| Compound | experiment | Functional | Volume [Å3/atom] |
|---|---|---|---|
| ε-FeSi-type NiSi | NiSi (Pnma): volume 12.10 Å³/atom (diffraction) | DFT (LDA) | 10.8 |